First-principles data

Measurements on Tl2Pt3 (P63/mmc) find a volume of 19.11 Å³/atom (diffraction).
Q: What does r2SCAN meta-GGA give for hexagonal Tl$_2$Pt$_3$ (space group P6$_3$/mmc)?
A: The volume is 19.6 Å^3/atom.

In experiments on Bi2Te2Se (R-3m), the formation enthalpy is -102 kJ/mol (at 298 K, by electromotive force measurements).
Task: estimate the r2SCAN+rVV10 result for tetradymite-type Bi$_2$Te$_2$Se (space group R$\bar{3}$m).
Answer: formation energy -0.34 eV atom⁻¹

Task: estimate the r2SCAN+rVV10 result for tetragonal Tl$_2$Sc$_2$Y$_2$O (space group I4/mmm).
Answer: calculated density 7.47 g cm⁻³, energy relative to the most stable decomposition products -52 meV per atom, atomisation energy per atom 4.88 eV atom⁻¹ and density of states at the Fermi level 0.16 per eV per atom

Q: What does r2SCAN, with faces that a learned potential relaxed and DFT didn't give for TmCoSi (space group P4/nmm)?
A: The formation energy of a 5 nm nanoparticle from MLIP-relaxed slabs (no DFT relaxation) is -0.520 eV atom⁻¹.

Task: estimate the r2SCAN meta-GGA result for trigonal SnPdLi$_4$(01$\bar{1}$1) surface (space group P3m1).
Answer: E$_{surf}$ 0.68 J/m^2

Task: estimate the r2SCAN meta-GGA result for LaAlTeO6 (space group P-31c).
Answer: calculated density 5.54 g cm⁻³, energy relative to the most stable decomposition products -25 meV per atom and atomisation energy per atom 5.57 eV atom⁻¹

Q: What does r2SCAN+rVV10 give for monoclinic BiCsSiS$_4$(10$\bar{2}$) surface (space group P2$_1$/c)?
A: The E$_{surf}$ is 0.26 J/m^2.

Q: What does r2SCAN, against HSE06's band edges give for an interstitial Cu atom in olivine-type Ca$_2$GeO$_4$?
A: The donor CTL below the CB minimum is 1.31 eV, the deepest defect level measured from the nearest band edge is 1.57 eV and the acceptor level position above E$_v$ is 4.15 eV.

Task: estimate the r2SCAN+U result for monoclinic NiMg$_2$O$_3$ (space group C2/m).
Answer: maximum magnetic moment on an individual atom 1.69 μB, magnetic polarization J 0.00 T and min(E$_{non}$-FM) − E$_{FM}$ -2 meV per magnetic atom

Q: What does derived from a search for surface states (r2SCAN) give for monoclinic SrTeO$_3$ (space group P2$_1$/c)?
A: The fraction of the bulk semilocal band gap retained at the surface is 99 %.

Q: What does r2SCAN, with faces that a learned potential relaxed and DFT didn't give for TbRh3Sn2 (space group P-3m1) (face: (0 0 1))?
A: The formation energy of a 5 nm nanoparticle from MLIP-relaxed slabs (no DFT relaxation) is -0.501 eV atom⁻¹.

Task: estimate the r2SCAN meta-GGA result for a neutral O monovacancy in kusachiite (CuBi$_2$O$_4$) (O-rich).
Answer: formation energy 3.27 eV